DFT (PBEsol) predicts that hexagonal Y3ZnIn2Al3 intermetallic (P-62m, #189) has a softest optical mode frequency at q = 0 (negative if unstable) of 85.04 cm⁻¹, a phonon-induced electrical resistivity parallel to the basal plane at room temperature of 29.27 micro-ohm cm, a phonon-limited electrical resistivity ρ_c at room temperature of 43.75 micro-ohm cm, a λ of 0.350 and an electron mean free path at room temperature of 6.467 nm. HSE03 gives hexagonal titanium arsenide TiAs (P63/mmc, #194) (at 5 gigapascals) a density of states within about 0.2 eV of the Fermi energy of 0.328 states/eV per atom. DFT-LDA predicts that trigonal indium scandium nitride In5ScN6 (P31m, #157) has a hole effective mass (harmonic mean over directions) of 0.361 mₑ. PET-OMat-S (machine-learned potential) gives Ta5Rh (C2/m) a mean atomic volume of 17.5 Å³/atom. DFT (r2SCAN) gives cubic beryllium cadmium sulfide BeCd3S4 (P-43m, #215) (-0.5% isotropic strain within the (001) plane) (remark: without LO-TO splitting) a highest Γ-point phonon frequency of 458 cm⁻¹. DFT (PBEsol) gives orthorhombic W2Ru3Ir3 intermetallic (Amm2, #38) a softest optical mode frequency at q = 0 (negative if unstable) of 111.8 cm⁻¹, a λ of 0.262 and an electron mean free path at room temperature of 11.78 nm. DFT (r2SCAN) predicts that anti-CdCl2-type Y2C has a mean atomic volume of 23.2 Å³/atom. When it is measured, the volume is 22.71 Å³/atom (diffraction). SevenNet-l3i5 (machine-learned potential) predicts that rhombohedral ordered ScTe0.5S0.5 (R-3m, #166) has a C44 of 42.03 GPa, a ν_H of 0.292, a longitudinal sound speed in the polycrystalline material of 5.152 km/s, a polycrystalline shear wave velocity of 2.792 km/s and a Debye temperature Θ_D from the average sound velocity of 332.7 K. DFT (r2SCAN) predicts that orthorhombic yttrium indium telluride YInTe2 (Amm2, #38) has a softest optical mode frequency at q = 0 (negative if unstable) of 35.24 cm⁻¹. PET-MAD-S 1.6+D3(BJ) (machine-learned potential) predicts that monoclinic Ba4AsSe2Cl (P2/m, #10) has a bulk modulus B of 35 GPa. PET-OMAD-S+D3(BJ) (machine-learned potential) gives orthorhombic scandium indium yttrium nitride Sc2InYN4 (Cmmm, #65) a mean atomic volume of 12.0 Å³/atom. mBEEF gives trigonal barium iridium tin oxide BaIrSnO6 (P312, #149) (with the lattice vectors of BaIrGeO6) a density of states within about 0.2 eV of the Fermi energy of 0.181 states/eV per atom, an electron spin polarization in an energy window around E_F of 83.66 % and a largest atomic spin magnetic moment of 1.498 μB. HSE12s predicts that AgNi2Cu3 (P6/mmm) has a calculated energy band gap of 0.00 eV. DFT (r2SCAN) predicts that La2CaNi2 (Cmmm) has a volumetric mass density of 5.414 g/cc, a ⟨d_NN⟩ of 2.902 Å, a unit-cell edge length a of 4.194 Å, a b-axis lattice constant of 16.60 Å, a lattice constant c of 3.836 Å and an average of the 2 shortest interatomic distances from the Ca site of 3.312 Å. DFT (PBEsol) predicts that cubic BaSrSn intermetallic (F-43m, #216) has a ΔE_f of -0.59 eV per atom. DFT (PBEsol) predicts that orthorhombic vanadium molybdenum silicide V3MoSi2 (Fmm2, #42) (with the lattice vectors of Ta3MoSi2) (remark: doubtful) has a λ of 0.986 and an electron mean free path at room temperature of 1.117 nm. hybrid DFT (HSE06) gives W2N (Pnnm) (on the lattice of Nb2N) a density of states within about 0.2 eV of the Fermi energy of 0.420 states/eV per atom. SevenNet-0 (machine-learned potential) gives tetragonal erbium cobalt silicide ErCoSi (P4/nmm, #129) a ΔE_f of -0.80 eV per atom. PET-OMat-S (machine-learned potential) predicts that trigonal beryllium zinc telluride BeZnTe2 (P3m1, #156) (-1.5% isotropic strain within the (0001) plane) has a mean atomic volume of 25.5 Å³/atom. OFR2 predicts that cubic NbMo2 intermetallic (Fd-3m, #227) has a mean atomic volume of 16.9 Å³/atom. PET-MAD-S 1.6+D3(BJ) (machine-learned potential) gives tetragonal silver cadmium aluminum telluride AgCd2AlTe4 (I-42m, #121) a ΔE_f of -0.48 eV per atom. hybrid DFT (HSE06) predicts that tetragonal ordered In0.75Ga0.25N (I-42m, #121) (+1% isotropic strain within the (001) plane) has a calculated smallest direct gap of 0.907 eV. hybrid DFT (HSE06) predicts that trigonal Ta4Ti2CN5 (P3m1, #156) has a ΔE_f of -1.19 eV per atom. r2SCAN+SOC predicts that orthorhombic niobium molybdenum arsenide NbMoAs2 (Imm2, #44) has a density of states within about 0.2 eV of the Fermi energy of 0.386 states/eV per atom and an average electron speed at the Fermi level of 4.548 10⁵ m/s. DFT-LDA gives trigonal titanium arsenide Ti6As (P-31m, #162) a density of states within about 0.2 eV of the Fermi energy of 0.681 states/eV per atom. hybrid DFT (HSE06) gives tetragonal strontium gold telluride SrAu2Te2 (I4/mmm, #139) a calculated energy band gap of 0.40 eV. DFT (r2SCAN) predicts that hexagonal Zr6RuIn2 intermetallic (P-62m, #189) has a softest optical mode frequency at q = 0 (negative if unstable) of 72.78 cm⁻¹. PBE0 predicts that monoclinic SnSeS4 (P2/m, #10) (at 8 gigapascals) has a calculated smallest direct gap of 2.702 eV. r2SCAN+SOC predicts that monoclinic GeSi4C (Cm, #8) has a density of states within about 0.4 eV of the Fermi energy of 0.099 states/eV per atom. DFT (r2SCAN) predicts that hexagonal lanthanum palladium copper germanide La2PdCuGe2 (P-6m2, #187) (at 6 gigapascals) has a unit-cell edge length a of 4.250 Å, a lattice constant c of 8.173 Å, a volumetric mass density of 7.703 g/cc, a ⟨d_NN⟩ of 2.698 Å, a shortest Pd–neighbor distance in the first coordination shell of 2.454 Å and a distance from palladium to the furthest atom in its first coordination sphere of 2.454 Å. HSE06+D3(BJ) predicts that rhombohedral BaS2O6 (R3, #146) has a mean atomic volume of 19.4 Å³/atom. DFT (r2SCAN) predicts that Cd2SnGeN4 (I-4) (on the lattice of Zn2SnGeN4) has a calculated energy band gap of 1.06 eV.